Simulation summary

| Compound | Space group | System | Method | Result | experiment |
|---|---|---|---|---|---|
| orthorhombic Al1 In2 N4 Sc1 | #65 | uniaxial strain ε = -3% along [001] | PBEsol on HSE06 bands+SOC | isotropic average of the electron mobility at room temperature 604.8 cm2/V·s; electron mobility along the stress direction at room temperature 618.3 cm2/V·s; average μe perpendicular to the stress direction at room temperature 598.0 cm2/V·s; isotropically averaged hole mobility (T = 300 K) 104.3 cm2/V·s; longitudinal hole mobility μh (along the stress, T = 300 K) 200.1 cm2/V·s; mean transverse hole mobility μh (⊥ loading axis, T = 300 K) 56.36 cm2/V·s | - |
| tetragonal Mg1 O3 Zn2 | #119 | under 5 GPa | PBEsol on HSE06 bands+SOC | isotropic average of the electron mobility at room temperature 219.8 cm2/V·s; basal-plane electron mobility at room temperature 222.4 cm2/V·s; electron mobility μe in the c direction at room temperature 214.5 cm2/V·s | - |
| GaAlN2 | R-3m | +1.5% shear strain between [0001] and [1-100] | PBEsol on HSE06 bands+SOC | isotropic average of the electron mobility at room temperature 564.6 cm2/V·s | Al0.5Ga0.5N (alloy, P63mc): electron mobility = 33.6 cm²/(V s) (film, doped, 1.4e+18 carriers per cm³, 295 K, Hall mobility, van der Pauw Hall effect) |
| cubic Ga1 Li1 Nb1 Rh1 | #216 | - | PBEsol on HSE06 bands+SOC | isotropic average of the electron mobility at room temperature 508.0 cm2/V·s; isotropically averaged hole mobility (T = 300 K) 643.4 cm2/V·s | - |